We ran DFT-PBEsol on InGaAl2P4 [I-4] (remark: without LO-TO splitting) and found that its top optical phonon is 444 cm-1.
Measurements on unstrained InTaO4 (P2/c) find a highest zone-centre phonon of 829 cm⁻¹ (powder, Raman scattering). When wolframite InTaO4 [P2/c] (+1% biaxial strain in the (001) plane) is calculated with HSE12s (remark: without LO-TO splitting), the top optical phonon is 840 cm-1.
We ran DFT-PBEsol on Rb2AgAlBr6 [Fm-3m] (fixed Rb2AgAlCl6 cell) (remark: without LO-TO splitting) and found that its top optical phonon is 356 cm-1.
We ran DFT-HSE06 on L10 NiFe ((110) plane strained biaxially by +1.5%, remaining dimensions unchanged) (remark: doubtful: it relaxed to a cell whose proportions differ from the given one's by over 8%; without LO-TO splitting) and found that its top optical phonon is 241 cm-1.